We ran DFT-LDA on rutile TiO2 (No. 136) (+1.5% biaxial strain in the (100) plane) and found that its E(ε) − E(0) is 4.355 meV per atom and its mean in-plane stress σ_∥ (positive = tensile) is 4.794 GPa.
When half-Heusler ZrCoBi (+1.5% uniaxial strain along [110]) is calculated with GW (G0W0 from PBE), the calculated band-gap energy is 1.17 eV.
We ran optB88-vdW on O1 Zn1 (No. 131) and found that its atomic volume is 12.3 Å3/atom. Experiment gives O1 Zn1 (P63mc) a volume of 11.90 Å³/atom (293 K, diffraction).
When Pb2HfNbO6 (P4/mmm) (-1% uniaxial strain along [100]) is calculated with DFT-LDA, the cell parameter along the c axis is 8.119 Å, the density is 9.858 g/cm³, the mean NN distance is 2.172 Å, the minimum distance from Hf to its nearest neighbors is 2.001 Å, the longest Hf bond length in the first coordination shell is 2.060 Å and the average Poisson strain is 0.234 %.
When RuAs4 (P21/c) is calculated with PET-MAD-S 1.6 (machine-learned potential), the bulk modulus B_0 is 121 GPa.
When O2 Si1 (No. 154) (at 9 GPa) is calculated with rigid-ion Morse (force field), the enthalpy relative to the P3121 phase is 0.000 meV per atom.
When L1₁-ordered PtCu is calculated with MEAM (force field), the ΔE (vs. P3m1 phase) is -54.70 meV per atom.
When Bi2 Nb3 Sc3 (No. 38) (at 2 GPa) is calculated with DFT (PBE), the N(E) within ~0.2 eV of E_F is 0.895 states/eV per atom.
When C8 Si5 Zr3 (No. 156) (+2% uniaxial strain along [0001], other dimensions held) is calculated with r2SCAN meta-GGA, the m_h* (harmonic average over directions) is 0.398 m₀.
We ran HSE06@PBE on Mg1 O2 Zn1 (No. 46) (+2.25% uniaxial strain along [010]) and found that its calculated band-gap energy is 3.53 eV. Experiment gives Mg0.5Zn0.5O (alloy) a band gap of 4.5 eV (film, metastable solid solution).
When Ga1 N6 Sc5 (No. 187) is calculated with PET-OMat-S (machine-learned potential), the arithmetic mean of the Voigt and Reuss shear moduli is 70.00 GPa, the modulus of elasticity (Hill average) is 182.8 GPa, the elastic stiffness constant C11 is 217.2 GPa, the elastic stiffness constant C12 is 146.9 GPa, the elastic stiffness constant C13 is 97.34 GPa and the elastic stiffness constant C33 is 295.6 GPa.
We ran rev-vdW-DF2 on Br1 Sb1 W1 (No. 187) (remark: doubtful: it includes the strain energy of another functional's geometry) and found that its formation energy is 0.38 eV atom⁻¹.
We ran r2SCAN meta-GGA on Ir1 Zr2 (No. 140) and found that its unit cell dimension a is 6.504 Å, its cell parameter along the c axis is 5.787 Å, its density is 10.17 g/cm³, its mean NN distance is 2.805 Å, its minimum distance from Zr to its nearest neighbors is 2.805 Å and its longest Zr bond length in the first coordination shell is 3.673 Å. When it is measured, a = 6.512, c = 5.673 Å.
We ran r2SCAN meta-GGA on C2 Mg1 (No. 139) and found that its density is 2.197 g/cm³, its mean NN distance is 1.564 Å, its unit cell dimension a is 3.603 Å, its cell parameter along the c axis is 5.626 Å and its average of the 10 shortest interatomic distances from the Mg site is 2.536 Å. Measurements on it find c = 5.03 Å (CaC2 type). Measurements on C2 Mg1 (P42/mnm) find a density of 2.073 g/cm³ (X-ray).
When Se2 Si1 (No. 122) is calculated with DFT (PBE) (remark: without LO-TO splitting), the ω_max(Γ) is 429 cm⁻¹. In experiments on Se2 Si1 (bulk chain structure of edge-sharing tetrahedra, Ibam), the highest zone-centre phonon is 515 cm⁻¹ (Raman).
We ran r2SCAN meta-GGA on a sheet of Ga2SeS (remark: doubtful) and found that its E_vac − E_CBM is 3.69 eV.